Computed values

formula	space group	system	method	remark	result	measured
LuNiGaGe2	Cmmm	-	DFT (r2SCAN)	-	net magnetic moment 0.0 μB/atom	-
O8PoSi2Th	I-4m2, tetragonal	-	DFT (r2SCAN)	-	formation energy -2.8 eV/atom	-
YOCl	Pmmn	-	r2SCAN+D4	-	volume 22 Å³/atom	YOCl (P4/nmm): volume = 16.75 Å³/atom (diffraction)
RhPdCuSn	F-43m	-	DFT (r2SCAN)	-	formation energy -0.4 eV/atom	-
beryllium gallium selenide (BeGa2Se4)	I-4, tetragonal	-	DFT (r2SCAN)	-	density 4.92 g/cm³; energy above competing phases -8 meV/atom; cohesive energy 3.58 eV/atom	-
CeRhGe	Pnma	-	DFT (r2SCAN)	-	net magnetic moment 0.0 μB/atom	-
CsCl-type HfOs	-	(100)-oriented surface	DFT (r2SCAN)	-	surface energy 3.0 J/m2	-
sodium vanadium oxide (Na3VO4)	P2_1/c, monoclinic	-	DFT (r2SCAN)	-	net magnetic moment 0.0 μB/atom	-
P-doped ZnTe (10^19.1 cm⁻³) grown at 1000 °C with an anion share of 0.2	-	-	r2SCAN	-	log10 of the holes per cm³ 19.10; log10 of the compensating charge per cm³ 13.87; supersaturation -0.744 eV	-
actinium cobalt arsenide (AcCo2As2)	I4/mmm, tetragonal	-	DFT (r2SCAN)	the magnetic order is undecided	net magnetic moment 0.4 μB/atom	-
lanthanum ruthenium boride (LaRu2B2)	Fddd, orthorhombic	(101)-oriented surface	DFT-PBE	-	surface energy 1.6 J/m2	-
Rb-Ir-Sn compound RbIrSn4	I4/mcm, tetragonal	-	DFT-PBE	-	density 6.62 g/cm³; energy above competing phases 10 meV/atom; cohesive energy 3.69 eV/atom; states at Fermi level 0.17 per eV per atom	-
potassium cadmium fluoride (K3Cd2F7)	Cmc2_1, orthorhombic	-	r2SCAN+rVV10	-	density 3.89 g/cm³; energy above competing phases 7 meV/atom; cohesive energy 3.73 eV/atom	-
H18Mg8Os3Si	Pm-3m, cubic	Li replacing Mg (Li_Mg)	r2SCAN, against HSE06's band edges	-	dopant acceptor level above the valence-band top 0.92 eV; defect's deepest level, from the nearer band edge 0.92 eV	-
Al2B2Na2O7	P-31c, trigonal	element: Na	DFT (r2SCAN)	-	binding energy of the loosest Na atom 4.76 eV; voltage for the loosest Na atom 4.76 V; volume that the loosest Na atom takes up -1.8 Å³; change of the cell's net moment with one Na atom removed 1 μB; voltage at which the first Na leaves 4.76 V	-
Hf-Ir-Au compound Hf2Ir5Au	P4/mmm, tetragonal	-	DFT (r2SCAN)	-	volume 16 Å³/atom	-